Compound & Symmetry & Case & Theory & Remark & Result & experiment \\
\hline
YCuO3 & P63/mmc & - & r2SCAN meta-GGA & - & total magnetic moment per atom 0.00 μB per atom & - \\
NbOBr2F & Cmcm & - & HSE06 hybrid DFT & - & theoretical energy band gap 1.84 eV & - \\
rubidium oxalate & Pbam & - & HSE06 hybrid DFT & - & theoretical energy band gap 4.69 eV & - \\
α-UO3 & P-3m1 & - & r2SCAN+rVV10 & - & theoretical energy band gap 2.02 eV & UO3 (P-3m1): band gap 2.26 eV (film, UV-vis spectroscopy) \\
aluminum-doped GeO2 with a dopant concentration of 10^15 cm⁻³, annealed at 950 °C after growth at 950 °C, an anion share of 1 and a hydrogen partial pressure of 10^0 bar & - & - & VASP (PBEsol) & hydrogen from H2 or its compound with the anion, whichever gives it the lower chemical potential & electron chemical potential at room temperature 0.275 eV; acceptor ionization energy 0.112 eV; solute supersaturation Δμ -2.15 eV & - \\
BaZr2TeSe3 & I4/mmm & - & r2SCAN+rVV10 & - & total magnetic moment per atom 0.00 μB per atom & - \\
TiN: the TiN(001) surface with 1 N and 4 O added, structure 0a172c & - & - & our DFT code (PBEsol) & - & energy relative to the starting structure 1.07 eV & - \\
RuAl alloyed with 2.4% Ta occupying Al sites & - & - & DFT (PBE) & - & APB energy on the glide plane 739 mJ/m²; γ_APB (cross-slip plane) 1003 mJ/m²; solute-induced change in lattice parameter 0.311 %; site-exchange energy 3.45 eV & - \\
TlSnF3 & R3c & - & optB86b-vdW & - & mass density 6.33 g/cc; energy relative to the most stable decomposition products 13 meV per atom & - \\
Al2WO6 & P-31m & (0001)-oriented surface & HSE06, with the vacuum from r2SCAN+rVV10 & - & HSE06 ionization potential 9.74 eV; E_vac − EC (HSE06) 5.93 eV & - \\
ordered CsI0.5Cl0.5 & R-3m & - & r2SCAN+rVV10 & - & mass density 4.35 g/cc; energy relative to the most stable decomposition products 34 meV per atom; cohesive energy of the solid 3.12 eV/atom & - \\
PbNbSe2 & P-6m2 & - & r2SCANh & - & ΔEf -0.86 eV/atom & - \\
LiPaO3 & R-3m & - & HSE06 hybrid DFT & - & theoretical energy band gap 5.02 eV & - \\
Ba2MgTeO6 & Fm-3m & compare: unasked & BEEF-vdW & - & E_f (BEEF-vdW) -2.320 eV/atom; BEEF-vdW ensemble spread in E_form 0.248 eV/atom & - \\
KBr2F & P-6m2 & - & r2SCAN meta-GGA & - & EST (hole) 0.89 eV; self-trapped hole level depth 2.15 eV & - \\
Si: the Si(001) surface with 1 F added and 3 Si removed, structure c3ea34 & - & - & r2SCAN meta-GGA & - & energy relative to the starting structure -1.28 eV & - \\
Cu2HfBr6 & C2/m & - & rev-vdW-DF2 & - & theoretical energy band gap 1.92 eV & - \\
copper iodide & Pbam & - & HSE06 hybrid DFT & - & theoretical energy band gap 2.75 eV & CuI (F-43m): band gap 3.0 eV \\
Cu11Mg3Al19Te37 & P1 & - & r2SCAN meta-GGA & - & mass density 4.87 g/cc; energy relative to the most stable decomposition products 9 meV per atom; cohesive energy of the solid 3.37 eV/atom & - \\
CeFeCoGe2 & I-4m2 & - & r2SCAN meta-GGA & - & volume 17.3 Å³/atom & - \\
Ta2O3F4 & Cmcm & (100)-oriented surface & r2SCAN+rVV10 & - & surface energy per unit area 0.24 J/m² & - \\
4H-SiC with aluminum doping of 10^16.5 cm⁻³ for a growth temperature of 1200 °C and an anion share of 0.9 & - & - & VASP (PBEsol with hybrid band edges) & an upper limit & common logarithm of the compensating charge per cubic centimetre 12 & - \\
ZnSe–ZnS alloy (42% ZnS) doped with N to 10^15.6 cm⁻³, grown at 600 °C, anion share 0.22 and a hydrogen partial pressure of 10^0 bar, with a post-growth anneal at 600 °C & - & - & VASP (PBEsol with hybrid band edges) & hydrogen from H2 or its compound with the anion, whichever gives it the lower chemical potential & log10 of the hole concentration in cm⁻³ 15.53; common logarithm of the compensating charge per cubic centimetre 13.67 & - \\
Si–NH–Si(O)(O) dimer capped with NC– (left) and –F (right) at a strain of −1% & - & - & DFT (PBE) & - & energy cost of strain and steric crowding 0.91 eV per dimer; IP 6.52 eV & - \\